AlB2N3 in Cmc21, at 16 GPa by HSE06@PBE -> calculated lowest direct bandgap 6.098 eV
ZnMgTe₂ in P4̄m2 by GW (G0W0 from PBE) -> calculated lowest direct bandgap 2.345 eV
rutile GeO2 in P42/mnm by HSE06@PBE -> calculated lowest direct bandgap 2.926 eV [measured: band gap 4.68 eV (rutile, 10 K, optical absorption)]
Mo₂AlAgO₈ in P2 by HSE06@PBE -> calculated lowest direct bandgap 2.783 eV
In4GaAlP6 in Cm by GGA-PBE -> calculated lowest direct bandgap 1.065 eV
monoclinic WO₃ in P2₁/c by HSE06@PBE -> calculated lowest direct bandgap 2.963 eV [measured: smallest direct gap 3.5 eV (direct optical gap, photoelectrochemical)]
defect chalcopyrite In₂CdTe₄ in I4̄ by PBE+D3(BJ) -> calculated lowest direct bandgap 0.800 eV [measured: smallest direct gap 1.25 eV]
Mo₂Te₃S, freestanding sheet by PW91 -> calculated lowest direct bandgap 1.119 eV
ZnCdCl₄, freestanding sheet, ε_biax = +0.5% in plane by PBEsol+SOC -> calculated lowest direct bandgap 3.922 eV
AlSc₂N₃ in P3̄m1, uniaxial [11̄00] strain of +1% by LDA -> calculated lowest direct bandgap 1.732 eV
WMoO6 in Imma, +3% biaxial strain in the (001) plane by r²SCAN -> calculated lowest direct bandgap 0.412 eV
GeSi₂O₆ in C222, uniaxial [001] strain of +1% by GLLB-SC -> calculated lowest direct bandgap 8.161 eV